First-principles data

crystal; symmetry; system; functional; remark; formation energy [eV atom⁻¹]; observed
tetragonal Ca3PbF8; P4/mmm; -; r2SCAN; -; -3.81; -
HgSbSe2; R-3m; -; WC; -; -0.22; -
rhombohedral ScBi2SbS6; R3m; -; PBE+D3(BJ); -; -0.80; -
monoclinic ordered GaP0.25Sb0.5As0.25; Pm; -; PBE; -; -0.24; -
orthorhombic Hf3SiO8; Cmmm; Pmmm ordered phase; PBE; -; -3.26; -
Ga3In2N5; R-3m; -; PBE; doubtful: it includes the strain energy of another functional's geometry; 0.23; -
HfTaNbZrO8; Cmm2; -; PBE; -; -2.97; -
InScO3; P63/mmc; -; LDA; -; -2.87; -
HfTiO4; R-3m; -; PBEsol; -; -3.21; HfTiO4 (orthorhombic alpha-PbO2 type, disordered, Pbcn): formation enthalpy = -2034 kJ/mol (powder, 298 K, oxide-melt solution calorimetry with tabulated oxide enthalpies)
rhombohedral ordered Ga0.5Al0.5As0.5Sb0.5; R3m; -; PBEsol; -; -0.18; -
monoclinic Pb2Ge2C; Cm; -; r2SCAN; -; 0.56; -
rhombohedral Ni4AuCuSn2; R-3m; -; MACE-MPA-0 (machine-learned potential); -; -0.12; -
monoclinic Ga5AlSb6; Cm; -; LDA; doubtful: it includes the strain energy of another functional's geometry; -0.13; -
trigonal Ti3SSe5; P3m1; -; rVV10; doubtful: it includes the strain energy of another functional's geometry; -1.14; -
rhombohedral Co3GeSi4; R3; -; PBEsol; -; -0.15; -
tetragonal ordered SrTi0.5Hf0.5O3; P4/mmm; -; TPSS; -; -3.32; -
tetragonal CdSnZnO3; P4mm; -; PBE+D3(BJ); -; -1.06; -
hexagonal W6AlSiC4; P-6m2; -; LDA; doubtful: it includes the strain energy of another functional's geometry; 0.07; -
tetragonal W2ReO9; P4/mmm; -; revPBE; doubtful: it includes the strain energy of another functional's geometry; -1.83; -
orthorhombic SrInGe; Pnma; -; PBEsol; -; -0.50; -
LiMn2F5; Cmcm; -; PBE+U; -; -2.99; -
tetragonal Sr2Ti2Sb2OF2; I4/mmm; -; BLYP; -; -2.32; -
FePtNi2; Pmmm; -; PBEsol; -; -0.09; -
cubic Ba3SiO; Pm-3m; -; PBE; -; -1.17; -